Formula; Symmetry; Case; Functional; Result; measured
monoclinic Ge3Se5Sn3Te; Cm, monoclinic; Sb_{Ge} (next to 5 Se and 1 Te), 16.7% Sb; DFT-HSE06; "calculated widest band gap in the vicinity of the Fermi level 0.220 eV; calculated highest occupied to lowest unoccupied eigenvalue gap 0.000 eV"; -
rhombohedral Al3As2GaP2; R3m, rhombohedral; -; r2SCAN+D3(BJ); "calculated widest band gap in the vicinity of the Fermi level 1.749 eV; calculated highest occupied to lowest unoccupied eigenvalue gap 1.749 eV"; -
monoclinic Al2GaN6Sc3; Pm, monoclinic; -; OFR2; "calculated widest band gap in the vicinity of the Fermi level 1.061 eV; calculated highest occupied to lowest unoccupied eigenvalue gap 1.061 eV"; -
tetragonal ordered In0.8Al0.2N; I-4m2, tetragonal; C_{N} (site 3 of 3), 1 in 25; LC-ωPBE; "calculated widest band gap in the vicinity of the Fermi level 5.946 eV; calculated highest occupied to lowest unoccupied eigenvalue gap 5.946 eV; net μ_spin per cell 1 μ_B; largest on-site spin moment 0.460 μ_B"; -
orthorhombic Cd3Mg2S3Se2; Imm2, orthorhombic; N_{S} (site 2 of 3), 1 in 9; DFT-HSE06; "calculated widest band gap in the vicinity of the Fermi level 2.330 eV; calculated highest occupied to lowest unoccupied eigenvalue gap 0.000 eV"; -
triclinic Al2As6BGa3; P1, triclinic; Pb_{Al} (site 1 of 2), 1 in 4; DFT-HSE06; "calculated widest band gap in the vicinity of the Fermi level 0.441 eV; calculated highest occupied to lowest unoccupied eigenvalue gap 0.000 eV"; -
ilmenite-type ZnSnO3; R-3; Te substituting for Sn, 1 in 8; DFT-HSE06; "calculated widest band gap in the vicinity of the Fermi level 1.993 eV; calculated highest occupied to lowest unoccupied eigenvalue gap 1.993 eV"; undoped ZnSnO3 (R-3): band gap 3.7 eV (powder, optical absorption)
HfPt3Se8; -; Nb substituting for Pt (site 2 of 2) in a sheet, 1 in 9; SOGGA; "calculated widest band gap in the vicinity of the Fermi level 0.293 eV; calculated highest occupied to lowest unoccupied eigenvalue gap 0.000 eV"; -